In experiments on Zr2Ag (I4/mmm), a = 3.253 Å (C11b). revTPSS predicts that tetragonal Zr$_{2}$Ag in I4/mmm, tetragonal has a lattice constant a of 3.232 Å and a lattice constant c of 11.949 Å.
In experiments on AgCd2GaS4 (Pmn21), a = 8.139, b = 6.939, c = 6.601 Å (on the paper's own axes). r2SCAN-L gives wurtz-stannite AgCd$_{2}$GaS$_{4}$ a lattice constant a of 8.214 Å, a lattice constant b of 6.935 Å and a lattice constant c of 6.648 Å.
PBE0 gives triclinic K$_{2}$Mo$_{2}$O$_{7}$ (potassium dimolybdate) in P$\bar{1}$, triclinic a calculated band gap of 5.83 eV.
PBE0 gives orthorhombic Tl$_{2}$SeO$_{4}$ (thallium selenate) in Pnma, orthorhombic (remark: it relaxed far from the starting structure) a calculated least direct gap of 5.51 eV.